With MACE-MPA-0 (machine-learned potential), we obtain for Mn2Fe3 in C2/m a G_VRH of 76.15 GPa, an aggregate Young's modulus Y (VRH) of 180.2 GPa, a VRH Poisson's ratio of 0.183, a longitudinal acoustic velocity (polycrystalline average) of 4.858 km/s, a S-wave velocity of the polycrystalline material of 3.025 km/s and a Debye temperature derived from elastic moduli of 445.3 K.
With PBEsol+D3(BJ), we obtain for the (11-20) surface of CdZnS2 in R3m (6.0 Å film) an IP of 5.99 eV.
Experiment gives In0.5Ga0.5N (alloy, wurtzite, P63mc) a band gap of 1.75 eV (film, 295 K, optical absorption). Calculations on a (11-20)-oriented ordered In0.5Ga0.5N surface in P3m1, no. 156 (6.7 Å thin film) with HSE06@PBE yield a calculated smallest direct gap of 1.833 eV.
With PET-OMat-S (machine-learned potential), we obtain for ordered Zr0.5Ti0.5Si in Pmn2_1, no. 31 (remark: without LO-TO splitting) a top zone-centre optical mode of 410 cm-1.
Calculations on a (100)-oriented ordered GeS0.75Se1.25 surface in C2, no. 5 (15.3 Å thin film) with LDA yield an IP of 5.83 eV.
With GGA-PBEsol, we obtain for a neutral As monovacancy in chalcopyrite magnesium silicon arsenide (32-site supercell, all Δμ = 0 relative to the elemental phases) (remark: doubtful) a defect formation energy of 2.64 eV.
With GGA-PBEsol, we obtain for a neutral O vacancy (1-fold site) in tetragonal PbTiO3 in P4mm (30-atom cell, from the pure elements) a defect formation energy of 4.96 eV.
With rigid-ion Morse (force field), we obtain for TiSnO4 in P6_3mc, no. 186 a cell volume per atom of 26.0 A^3/atom.